Calculated properties

| Formula | Space group | System | Functional | Result | experimental value |
|---|---|---|---|---|---|
| GeSi7 | P-43m | - | GFN1-xTB (tight binding) | bulk modulus K 82 GPa | - |
| Zn₇S₄Se₃ | R3m | -1.2% biaxial strain in the (0001) plane | optB88-vdW | ΔE vs. the undeformed cell 2.196 meV/atom; average in-plane stress (σ_xx + σ_yy)/2 (tensile > 0) -1.467 GPa | - |
| TaCu | C2/m | -0.5% uniaxial strain along [100] | PBEsol | longest center-to-vertex distance in the Ta coordination polyhedron 3.091 angstrom; mean strain normal to the load axis 0.218 % | - |
| Ag3Cu3Bi2 | Pmm2 | -1.5% biaxial strain in the (001) plane | PBE | longest center-to-vertex distance in the Ag coordination polyhedron 3.400 angstrom; (001) out-of-plane strain 2.435 % | - |
| dinickel germanide | P6₃/mmc | at 6 GPa | PBEsol | volume 11.1 Å³ per atom | - |
| Be2ZnF6 | C222 | +0.8% biaxial strain in the (001) plane | r2SCAN | conduction-band effective mass 0.77 m_e | - |
| Ga₃P₂N | Cc | +1% uniaxial strain along [100] | PBEsol | calculated E_g^dir 1.009 eV | - |
| YAl2Si2 | P-3m1 | - | PBEsol | volume 19.6 Å³ per atom | volume 20.06 Å³/atom (diffraction) |
| GeSi₃ | P-4m2 | - | PBEsol | Θ_D (elastic) 520.8 K | - |
| MoSSe | - | isolated sheet | PBEsol | formation energy -0.59 eV atom⁻¹ | - |
| CoNiO2 | R-3m | -0.75% uniaxial strain along [0001] | rigid-ion Morse (force field) | ΔE vs. the undeformed cell 0.454 meV/atom; tension-positive uniaxial stress -2.056 GPa | - |
| Mg₄Ag₃Au | Im-3m | -2.25% biaxial strain in the (001) plane, other dimensions held | EAM (force field) | ΔE vs. the undeformed cell 10.40 meV/atom; average in-plane stress (σ_xx + σ_yy)/2 (tensile > 0) -4.001 GPa | - |